* Cu2CdSiS4 (space group I-42m, No. 121): r2SCAN volume per atom 19.1 Å3/atom; vs measured: Cu2CdSiS4 (Pmn21): volume 19.24 Å³/atom (diffraction)
* Ni2CuSn4 (space group R-3m, No. 166), biaxial ε∥ = -1%, (0001) plane: r2SCAN volume per atom 18.5 Å3/atom
* CaSiS3 (space group Pm-3m, No. 221): MACE-MPA-0 (machine-learned potential) volume per atom 19.6 Å3/atom
* Co2AgCuAl6 (space group P3m1, No. 156), under an applied pressure of 12 GPa: r2SCAN-L volume per atom 13.5 Å3/atom